Simulation summary

With HSE06, we obtain for Bi2Ba3 (No. 164) (constrained to the Sr3Bi2 lattice) (remark: without LO-TO splitting) a highest-frequency Γ mode without LO–TO splitting of 121 1/cm.
Calculations on BiAsTe (No. 12) (at 1 GPa) with r2SCAN+D3(BJ) (remark: without LO-TO splitting) yield a highest-frequency Γ mode without LO–TO splitting of 225 1/cm.
Calculations on ordered W0.75Mo0.25 (No. 65) with SevenNet-l3i5 (machine-learned potential) (remark: without LO-TO splitting) yield a highest-frequency Γ mode without LO–TO splitting of 219 1/cm.
Calculations on ZnAg2 (No. 139) (-1.2% (100) biaxial strain) with HSE06 (remark: without LO-TO splitting) yield a highest-frequency Γ mode without LO–TO splitting of 161 1/cm.
Calculations on roquesite (InCuS2) (at 1.5 GPa) with PBEsol (remark: without LO-TO splitting) yield a highest-frequency Γ mode without LO–TO splitting of 329 1/cm. In the lab, InCuS2 (I-42d) at ambient pressure shows a highest zone-centre phonon of 328 cm⁻¹ (infrared spectroscopy).
With PBEsol, we obtain for SnNbSc (No. 129) (remark: without LO-TO splitting) a highest-frequency Γ mode without LO–TO splitting of 235 1/cm.
Calculations on RuLaBa2O6 (No. 2) with r²SCAN (remark: not the ground state; without LO-TO splitting) yield a highest-frequency Γ mode without LO–TO splitting of 739 1/cm.
Calculations on ordered Cs0.25K0.75Cl (No. 65) (+1.5% (010) biaxial strain) with r²SCAN (remark: without LO-TO splitting) yield a highest-frequency Γ mode without LO–TO splitting of 160 1/cm.
Calculations on Hg2Cd5S6Se (No. 44) with Stillinger-Weber (force field) (remark: without LO-TO splitting) yield a highest-frequency Γ mode without LO–TO splitting of 380 1/cm.
Calculations on MoNbV6 (No. 38) with MACE-MPA-0 (machine-learned potential) (remark: without LO-TO splitting) yield a highest-frequency Γ mode without LO–TO splitting of 274 1/cm.
Calculations on antiperovskite Co4N (-3% (111) biaxial strain) with PBEsol (remark: without LO-TO splitting) yield a highest-frequency Γ mode without LO–TO splitting of 696 1/cm.
Calculations on Rh2TiW3 (No. 42) with PBEsol (remark: without LO-TO splitting) yield a highest-frequency Γ mode without LO–TO splitting of 356 1/cm.
Calculations on Ga4N3As (No. 156) with PBEsol (remark: without LO-TO splitting) yield a highest-frequency Γ mode without LO–TO splitting of 628 1/cm.
With r²SCAN, we obtain for Ga3Co2Mn (No. 123) (-3.6% (110) biaxial strain) (remark: without LO-TO splitting) a highest-frequency Γ mode without LO–TO splitting of 288 1/cm.
With r²SCAN, we obtain for BiAgCu (No. 186) (constrained to the CuInBi lattice) (remark: without LO-TO splitting) a highest-frequency Γ mode without LO–TO splitting of 181 1/cm.
Calculations on ZnCdMgS3 (No. 160) with SevenNet-0 (machine-learned potential) (remark: without LO-TO splitting) yield a highest-frequency Γ mode without LO–TO splitting of 323 1/cm.
With r²SCAN, we obtain for AlNi2Si (No. 225) (remark: without LO-TO splitting) a highest-frequency Γ mode without LO–TO splitting of 343 1/cm.
With MACE-MPA-0+D3(BJ) (machine-learned potential), we obtain for AgZnAsO4 (No. 63) (remark: without LO-TO splitting) a highest-frequency Γ mode without LO–TO splitting of 814 1/cm.
With PBEsol, we obtain for AlGaSc3N5 (No. 160) ([0001] axis strained uniaxially by +3%) (remark: without LO-TO splitting) a highest-frequency Γ mode without LO–TO splitting of 732 1/cm.
With r²SCAN, we obtain for Al2Ga5P3Sb4 (No. 160) (ε_biax = +3% in the (0001) plane, all other strains zero) (remark: without LO-TO splitting) a highest-frequency Γ mode without LO–TO splitting of 423 1/cm.
Calculations on RhAuTe2 (No. 166) with PBEsol (remark: without LO-TO splitting) yield a highest-frequency Γ mode without LO–TO splitting of 234 1/cm.
Calculations on Al4N2PAs (I-42m) with HISS (remark: without LO-TO splitting) yield a highest-frequency Γ mode without LO–TO splitting of 567 1/cm.
Calculations on Zn2F3I (No. 8) with PET-MAD-S 1.6+D3(BJ) (machine-learned potential) (remark: without LO-TO splitting) yield a highest-frequency Γ mode without LO–TO splitting of 490 1/cm.
With PBEsol, we obtain for AlIn3Sc3N7 (No. 160) (remark: without LO-TO splitting) a highest-frequency Γ mode without LO–TO splitting of 638 1/cm.